First-principles data

Crystal	Symmetry	System	Functional	Remark	Result	experiment
V2LiO5	Pmn2_1, No. 31	-	PBE+U	-	lattice parameter a 3.562 angstrom; unit-cell parameter b 4.944 angstrom; c-axis lattice parameter 11.61 angstrom	-
Ni3Pd3GeSi2	P-6, No. 174	biaxially strained by +2.4% in the (0001) plane	GGA-PBEsol	-	strain component in the direction normal to (0001) -3.590 %	-
PbRbI2Br	Pmmm, No. 47	external pressure of 1.5 GPa	GGA-PBEsol	-	volume 39.8 Å3/atom	-
hafnium titanate	P2_1, No. 4	-	r²SCAN	-	calculated smallest direct gap 2.952 eV	-
wurtzite indium monoarsenide	P6_3mc, No. 186	-	PET-OMAD-S (machine-learned potential)	-	lowest zone-center optical phonon frequency (negative if imaginary) 40.34 cm-1	-
Hf2SnZrSi4O16	Immm, No. 71	biaxially strained by -3.6% in the (001) plane	r²SCAN+D3(BJ)-ATM	-	effective mass of electrons 0.72 m_0	-
YRbF4	R-3m, No. 166	-	PET-MAD-S 1.6+D3(BJ) (machine-learned potential)	-	bulk modulus K 58 GPa	-
GeSi4C5	R3m, No. 160	-	GGA-PBE	-	effective mass of electrons 0.38 m_0	-
Li4AgI5	I4/mmm	-	vdW-DF-cx	-	volume 26.5 Å3/atom	-
PtIrTaW	Pmm2, No. 25	-	r²SCAN	-	volume 15.6 Å3/atom	-
MnCd3Te4	Pmm2, No. 25	(001) plane strained biaxially by +4.5%, remaining dimensions unchanged	B3LYP	-	maximum atom-resolved spin moment 4.515 μB	-
AlGaIn4P6	P3m1, No. 156	-	PET-OMAD-S (machine-learned potential)	-	formation energy from the elements -0.27 eV per atom	-
wurtzite gallium monophosphide	-	+1% [11-20] uniaxial strain, lateral dimensions fixed	GGA-PBEsol	-	avg. NN distance r_NN 2.356 angstrom; shortest P–neighbor distance in the first coordination shell 2.356 angstrom; distance from P to its farthest first-shell neighbor 2.366 angstrom	-
TiV2Si6	C222	-	PW91	-	volume 13.3 Å3/atom	-
cubic perovskite barium ruthenium trioxide	-	external pressure of 6 GPa	r²SCAN	doubtful	volume 12.6 Å3/atom	BaRuO3 (R-3m) at ambient pressure: volume 13.78 Å³/atom (diffraction)
Mo3WTe8	Pmm2, No. 25	-	r²SCAN	doubtful: it includes the strain energy of another functional's geometry	formation energy from the elements -0.25 eV per atom	-
ZrWTe4	-	nanosheet	r²SCAN	-	work function φ 5.19 eV	-
chalcopyrite zinc germanium diphosphide	I-42d, No. 122	-	WC	-	effective mass of electrons 0.36 m_0	-
LiBi	P4/mmm	at 4 GPa	r²SCAN	-	volume 21.8 Å3/atom	-
PtMoS4	P-6m2, No. 187	-	rev-vdW-DF2	-	volume 18.8 Å3/atom	-
Sn2Ge5Si	R3m	-	GGA-PBEsol	-	volume 25.2 Å3/atom	-
B4PAs2Sb	R3m, No. 160	-	GFN1-xTB (tight binding)	-	lowest zone-center optical phonon frequency (negative if imaginary) 81.84 cm-1	-
W2Se3Te	P3m1, No. 156	(0001) plane strained biaxially by +3%, remaining dimensions unchanged	HSE06@PBE	-	calculated band gap 0.99 eV	-
hexagonal close-packed aluminium	-	biaxially strained by +0.5% in the (0001) plane	GGA-PBEsol	-	near-Fermi-level density of states (DOS, window half-width ≈ 0.2 eV) 0.422 states/eV per atom; mean magnitude of the group velocity on the Fermi surface 14.67 10⁵ m/s	-